PdNiSn₂ [P3̄m1, #164] by r²SCAN -> mean ρ0 × λ over crystal directions 9.372 10⁻¹⁶ Ω m², ab-plane ρ × λ 7.575 10⁻¹⁶ Ω m², ρλ product along [001] 17.83 10⁻¹⁶ Ω m², VRH Poisson's ratio 0.341, longitudinal wave speed cL in a polycrystal 4.455 km s⁻¹, polycrystalline shear wave velocity 2.188 km s⁻¹
RhCuTi₂ [P4/mmm, #123] by PBEsol -> mean ρ0 × λ over crystal directions 8.845 10⁻¹⁶ Ω m², ab-plane ρ × λ 7.859 10⁻¹⁶ Ω m², ρλ product along [001] 11.81 10⁻¹⁶ Ω m², VRH Poisson's ratio 0.393, longitudinal wave speed cL in a polycrystal 5.469 km s⁻¹, polycrystalline shear wave velocity 2.293 km s⁻¹
TaMo₂ [P3̄m1, #164] by r²SCAN -> mean ρ0 × λ over crystal directions 8.002 10⁻¹⁶ Ω m², ab-plane ρ × λ 8.361 10⁻¹⁶ Ω m², ρλ product along [001] 7.371 10⁻¹⁶ Ω m², VRH Poisson's ratio 0.323, longitudinal wave speed cL in a polycrystal 5.510 km s⁻¹, polycrystalline shear wave velocity 2.817 km s⁻¹
HfZrCAs [P3m1, #156] by PBEsol -> mean ρ0 × λ over crystal directions 13.90 10⁻¹⁶ Ω m², ab-plane ρ × λ 10.95 10⁻¹⁶ Ω m², ρλ product along [001] 30.21 10⁻¹⁶ Ω m², VRH Poisson's ratio 0.369, longitudinal wave speed cL in a polycrystal 4.982 km s⁻¹, polycrystalline shear wave velocity 2.270 km s⁻¹
ZrWC2 [P-6m2] by PBEsol -> mean ρ0 × λ over crystal directions 24.75 10⁻¹⁶ Ω m², ab-plane ρ × λ 36.31 10⁻¹⁶ Ω m², ρλ product along [001] 15.12 10⁻¹⁶ Ω m², VRH Poisson's ratio 0.276, longitudinal wave speed cL in a polycrystal 6.883 km s⁻¹, polycrystalline shear wave velocity 3.831 km s⁻¹
PdAgSn₂ [P3̄m1, #164] by r²SCAN -> mean ρ0 × λ over crystal directions 11.06 10⁻¹⁶ Ω m², ab-plane ρ × λ 9.897 10⁻¹⁶ Ω m², ρλ product along [001] 14.44 10⁻¹⁶ Ω m², VRH Poisson's ratio 0.379, longitudinal wave speed cL in a polycrystal 3.626 km s⁻¹, polycrystalline shear wave velocity 1.602 km s⁻¹
TiHfCN [P4/mmm, #123] by PBEsol -> mean ρ0 × λ over crystal directions 10.14 10⁻¹⁶ Ω m², ab-plane ρ × λ 10.41 10⁻¹⁶ Ω m², ρλ product along [001] 9.632 10⁻¹⁶ Ω m², VRH Poisson's ratio 0.208, longitudinal wave speed cL in a polycrystal 7.419 km s⁻¹, polycrystalline shear wave velocity 4.506 km s⁻¹; vs experiment: TiHfCN (alloy, Fm-3m): Poisson's ratio = 0.21 (sound velocity)
HfNbCN [P3m1] by PBEsol -> mean ρ0 × λ over crystal directions 24.94 10⁻¹⁶ Ω m², ab-plane ρ × λ 36.91 10⁻¹⁶ Ω m², ρλ product along [001] 15.13 10⁻¹⁶ Ω m², VRH Poisson's ratio 0.260, longitudinal wave speed cL in a polycrystal 6.821 km s⁻¹, polycrystalline shear wave velocity 3.882 km s⁻¹
CuIr [P3̄m1, #164] by PBEsol -> mean ρ0 × λ over crystal directions 6.680 10⁻¹⁶ Ω m², ab-plane ρ × λ 6.241 10⁻¹⁶ Ω m², ρλ product along [001] 7.772 10⁻¹⁶ Ω m², VRH Poisson's ratio 0.312, longitudinal wave speed cL in a polycrystal 4.956 km s⁻¹, polycrystalline shear wave velocity 2.593 km s⁻¹
TiMo₃ [P4/mmm, #123] by r²SCAN -> mean ρ0 × λ over crystal directions 7.101 10⁻¹⁶ Ω m², ab-plane ρ × λ 6.562 10⁻¹⁶ Ω m², ρλ product along [001] 8.499 10⁻¹⁶ Ω m², VRH Poisson's ratio 0.321, longitudinal wave speed cL in a polycrystal 6.203 km s⁻¹, polycrystalline shear wave velocity 3.183 km s⁻¹
CoNiSn₂ [P4/mmm, #123] by r²SCAN -> mean ρ0 × λ over crystal directions 11.08 10⁻¹⁶ Ω m², ab-plane ρ × λ 10.14 10⁻¹⁶ Ω m², ρλ product along [001] 13.61 10⁻¹⁶ Ω m², VRH Poisson's ratio 0.445, longitudinal wave speed cL in a polycrystal 4.031 km s⁻¹, polycrystalline shear wave velocity 1.272 km s⁻¹
PdAgSnSb [P3m1] by r²SCAN -> mean ρ0 × λ over crystal directions 12.05 10⁻¹⁶ Ω m², ab-plane ρ × λ 10.56 10⁻¹⁶ Ω m², ρλ product along [001] 16.80 10⁻¹⁶ Ω m², VRH Poisson's ratio 0.366, longitudinal wave speed cL in a polycrystal 3.572 km s⁻¹, polycrystalline shear wave velocity 1.642 km s⁻¹